Computed values

Formula  Space group  Case  Method  Remark  Result  measured
NiNb$_3$  Pm$\bar{3}$n  -  DFT-r2SCAN  -  Poisson's ratio (Voigt–Reuss–Hill average) 0.308; polycrystalline longitudinal elastic wave velocity v$_l$ 5.941 km s⁻¹; polycrystalline shear wave velocity 3.126 km s⁻¹; elastic-constant Debye temperature T$_D$ 410.8 K  -
Bi$_2$OTe$_2$  C2/m  -  r2SCAN+rVV10  doubtful: it includes the strain energy of another functional's geometry  E$_{form}$ -0.6 eV atom⁻¹  -
YSeF  P4/nmm  -  DFT-PBEsol  -  volume per atom 17 Å³/atom  YSeF (Pnma): volume = 21.28 Å³/atom (diffraction)
Ti$_5$NbC$_6$  P$\bar{3}$m1  -  DFT-PBEsol  -  volume per atom 10 Å³/atom  -
Au$_3$Ni  P6$_3$/mmc  -  DFT-r2SCAN  -  ρ(300 K) 6 uOhm cm  -
In5GaAs2Sb4  Cm  -  DFT-r2SCAN  -  average bond length from As to its 4 closest atoms 2.663 Å  -
MgCaSbH  P4/nmm  -  mBJ  -  average electron effective mass 0.40 m₀  -
Pt$_2$TaS$_3$Se$_3$  P3m1  -  HSE06+D3(BJ)  -  theoretical band gap 0.0 eV  -
Ti$_2$Se  P6$_3$/mmc  using the Hf$_2$Se cell parameters  DFT-PBEsol  -  average DOS within approximately ±0.2 eV of the Fermi level 0.822 states/eV per atom  -
Pd$_7$NiFe  Fmm2  -  DFT-PBEsol  -  volume per atom 14 Å³/atom  -
BaMg2P2O8  R-3  -  DFT-r2SCAN  -  low-frequency dielectric constant 9  -
InSbS$_3$  Cmc2$_1$  [010] axis strained uniaxially by -1.2%  TASK  -  theoretical direct band gap 1.767 eV  -
Pd$_4$S  P$\bar{4}$2$_1$c  -  DFT (LDA)  -  average DOS within approximately ±0.2 eV of the Fermi level 0.532 states/eV per atom  -
In$_3$ZnBa$_2$  Cm  using the Ba$_2$MgIn$_3$ cell parameters  MS-PBEl  -  average DOS within approximately ±0.2 eV of the Fermi level 0.495 states/eV per atom  -
Ga$_2$AsSb  Cm  -  PET-OMAD-S (machine-learned potential)  -  volume per atom 25 Å³/atom  -
InNbZr  I4mm  -  DFT-r2SCAN  -  average DOS within approximately ±0.2 eV of the Fermi level 1.079 states/eV per atom; avg. Fermi velocity v$_F$ 2.449 10⁵ m/s; direction-averaged ω$_p$ 3.180 eV; free-carrier plasma energy in the ab plane 3.381 eV; c-axis Drude plasma frequency 2.731 eV; direction-averaged ρλ 14.06 10⁻¹⁶ Ω m²  -
ZrMg$_3$  P$\bar{6}$m2  -  DFT-HSE06  -  E$_{form}$ 0.0 eV atom⁻¹  -
MoMg$_2$O$_5$  Cmcm  -  DFT-r2SCAN  -  lowest ω$_{opt}$(Γ) (< 0 if imaginary) -155.0 cm^-1; mean clamped-ion dielectric constant 4.354; directionally averaged long-wavelength refractive index 2.087  -
Zn2SnSiO6  R3  +3.6% biaxial strain in the (11-20) plane  r2SCAN+rVV10  -  strain energy per atom 28.20 meV/atom; average in-plane normal stress (+ tensile, − compressive) 12.21 GPa  -
Mo$_2$PtS$_3$Se$_3$  P3m1  -  SCAN+rVV10  -  average DOS within approximately ±0.2 eV of the Fermi level 0.253 states/eV per atom  -
InP  I4/m  P = 1 GPa  DFT-PBEsol  -  volume per atom 21 Å³/atom  InP (F-43m) at ambient pressure: volume = 25.03 Å³/atom (diffraction)
NbWS$_2$Se$_2$  R3m  -  r2SCAN+rVV10  -  E$_{form}$ -0.9 eV atom⁻¹  -
B$_5$N$_4$As  I$\bar{4}$  -  PET-OMAD-S (machine-learned potential)  -  volume per atom 7 Å³/atom  -
Heusler SnCo$_2$Mn  -  [110] axis strained uniaxially by -3%  DFT-r2SCAN  -  theoretical band gap 0.0 eV  -